Calculated properties

r²SCAN+rVV10 gives tetragonal Sc₄Pd in I4/mmm a bulk modulus B0 of 72 GPa.
r2SCAN gives the hexagonal Zr₃RhIr₂In₃(30-32) surface in P-62m a surface energy σ of 1.63 J/m2.
r2SCAN predicts that tetragonal Sr₂₁La₆O₂₆ in I4/mmm has a smallest principal plasma frequency of 2.19 eV, an intraband plasma frequency maximised over crystal directions of 2.42 eV, a plasma frequency along the a axis of 2.42 eV, a plasma frequency along the b axis of 2.42 eV, a c-axis plasma energy ħω_p of 2.19 eV and a vF (rms) of 4.22 10⁵ m/s.
r2SCAN predicts that rhombohedral MgMn₄S₅ in R-3m has a net spin moment of 0.00 μ_B/atom.
r2SCAN predicts that LiTaW3N6 in P6322 has a cell volume per atom of 10.2 Å³ per atom.
r2SCAN predicts that the tetragonal Sc₅GeTe₄(110) surface in I4/m has a surface energy σ of 0.54 J/m2.
r2SCAN gives RuGaAl in Fdd2 a computed smallest valence-to-conduction band separation at the same k-point of 1.24 eV.
Measurements on Ti2O3 (R-3c) find a volume of 10.44 Å³/atom (diffraction). r²SCAN+U predicts that Ti2O3 in Cc has a cell volume per atom of 10.8 Å³ per atom.